Computed values

Experimentally, B2Mo (P6/mmm) has a volume of 8.36 Å³/atom (diffraction). r2SCAN predicts that α-B<sub>2</sub>Mo (space group P6/mmm, hexagonal) has an average volume per atom of 8.7 Å^3/atom.